First-principles data

Calculations on HfTiIn [#129] with DFT (r2SCAN) yield an enthalpy of formation of -0.02 eV/atom. Calculations on HgGaAsTe [#8] with DFT (r2SCAN) yield an average DOS within approximately ±0.4 eV of the Fermi level of 0.080 states/eV per atom. Calculations on MgZr3N [#47] ([100] axis strained uniaxially by -3.6%) with DFT-PBEsol yield a mean atomic volume of 18.2 Å^3/atom. With WC, we obtain for Ca4AsSeSCl [#119] (remark: doubtful) an electron effective mass m* of 0.40 m_e. Calculations on PbCd5Se6 [C2/m] with DFT (r2SCAN) yield a wavenumber of the lowest-lying optical phonon at the Brillouin zone centre (negative if imaginary) of 55.18 cm^-1. With DFT (LDA), we obtain for Al4AsSb3 [#38] an electron effective mass m* of 0.09 m_e. With DFT-PBEsol, we obtain for Ti3WAu2 [#123] an enthalpy of formation of -0.32 eV/atom. Calculations on SrLaAuSTe2 [Cmcm] (+1.6% biaxial strain in the (001) plane) with hybrid DFT (HSE06) yield a calculated band-gap energy of 1.43 eV. With GW (G₀W₀@r²SCAN), we obtain for BaMg2Se2S [Imm2] a calculated band-gap energy of 3.13 eV. Calculations on BaRuAsO6 [#149] with LDA (VWN) (remark: not the ground state) yield a net magnetization of 0.26 Bohr magnetons per atom. Calculations on In2PSb [#26] with DFT-PBEsol yield a Hill-averaged shear modulus G_H of 24.41 GPa, a polycrystalline Young's modulus (Hill) of 63.40 GPa, a VRH Poisson's ratio of 0.299, an empirically predicted hardness H_V of 3.685 GPa, a polycrystalline longitudinal elastic wave velocity v_l of 3.990 km/s and a transverse sound velocity v_t of the polycrystalline aggregate of 2.137 km/s. With DFT-PBEsol, we obtain for SrNiP [#187] a wavenumber of the lowest-lying optical phonon at the Brillouin zone centre (negative if imaginary) of 129.7 cm^-1. Calculations on Hf3Co4Zn [R-3m] with hybrid DFT (HSE06) yield a net magnetization of 0.41 Bohr magnetons per atom. Calculations on Zn2TiPbO6 [R3] with WC yield a hole effective mass (harmonic mean over directions) of 2.048 m_e, a Hill-averaged shear modulus G_H of 63.15 GPa, a polycrystalline Young's modulus (Hill) of 169.2 GPa, an elastic stiffness constant C11 of 289.0 GPa and an elastic stiffness constant C12 of 152.9 GPa. Calculations on TiHfCu2Ge4 [P4mm] with DFT (r2SCAN) yield an enthalpy of formation of -0.38 eV/atom. With DFT (LDA), we obtain for aluminum antimonide [#136] a mean atomic volume of 29.9 Å^3/atom. When AlSb (F-43m) is measured, the volume is 28.86 Å³/atom (diffraction). With MS1, we obtain for L12 VNi3 an average DOS within approximately ±0.2 eV of the Fermi level of 0.881 states/eV per atom, a ⟨v_F⟩ of 2.034 10⁵ m/s, a spin polarization near the Fermi level of 89.33 % and a maximum site-projected spin moment of 1.101 μ_B. With DFT-PBEsol, we obtain for Sc2S [P63/mmc] an average DOS within approximately ±0.2 eV of the Fermi level of 1.610 states/eV per atom, a Drude ħω_p (rms average over x, y and z) of 2.789 eV, a free-carrier plasma energy in the ab plane of 2.424 eV, a ħω_p,c of 3.403 eV, a ⟨ρλ⟩ (orientational average) of 12.12 10⁻¹⁶ Ω m² and a product of resistivity and electron mean free path in the ab plane of 14.52 10⁻¹⁶ Ω m². With PET-MAD-S 1.6+D3(BJ) (machine-learned potential), we obtain for SrPdCl6 [#148] an elastic stiffness constant C44 of 16.74 GPa, a VRH Poisson's ratio of 0.320, a polycrystalline longitudinal elastic wave velocity v_l of 3.671 km/s, a transverse sound velocity v_t of the polycrystalline aggregate of 1.889 km/s and a Debye temperature Θ_D from the average sound velocity of 214.6 K. Calculations on AlB2N3 [Imm2] with DFT (r2SCAN) (remark: without LO-TO splitting) yield a highest optical phonon frequency at Γ of 956 cm^-1. Calculations on ScIn2N3 [#164] with QSGW yield a calculated E_g (direct) of 2.409 eV. Calculations on Ag2CdGeS4 [#121] ([100] axis strained uniaxially by +1%) with DFT-PBEsol yield a mean atomic volume of 22.3 Å^3/atom. Calculations on chalcopyrite magnesium silicon phosphide ([100] axis strained uniaxially by +2%) with hybrid DFT (HSE06) yield a calculated band-gap energy of 1.92 eV. Experiment gives unstrained MgSiP2 (chalcopyrite, I-42d) a band gap of 2.03 eV. With hybrid DFT (HSE06), we obtain for LuHf2NbO8 [#82] a calculated band-gap energy of 4.99 eV. Calculations on Mg4SiGeO8 [P3m1] with DFT (LDA) yield a hole effective mass (harmonic mean over directions) of 3.663 m_e. Calculations on Sc2SeSCl2 [#25] with r²SCAN+D3(BJ) yield a mean atomic volume of 23.8 Å^3/atom. Calculations on SrGa2Bi [P4/mmm] with vdW-DF3-opt1 yield a calculated band-gap energy of 0.00 eV. With DFT (r2SCAN), we obtain for Zr3CuAu2Ga3Sn3 [#2] (-2% (010) biaxial strain) a wavenumber of the lowest-lying optical phonon at the Brillouin zone centre (negative if imaginary) of 37.39 cm^-1. With MS-PBEl, we obtain for CdAlPS [#160] an electron effective mass m* of 0.20 m_e. Calculations on ScIn2AlN4 [Amm2] with DFT (LDA) (remark: doubtful) yield a hole effective mass (harmonic mean over directions) of 1.137 m_e. Calculations on Sr2ZnAsSb [#11] with DFT (r2SCAN) yield a hole effective mass (harmonic mean over directions) of 0.195 m_e and an ω_max(Γ) of the simulation cell of 265.1 cm^-1. With DFT-PBEsol, we obtain for MnAgZnIn [#99] ([110] axis strained uniaxially by -0.75%) (remark: doubtful: it relaxed to a cell whose proportions differ from the given one's by over 8%; without LO-TO splitting) a highest optical phonon frequency at Γ of 218 cm^-1.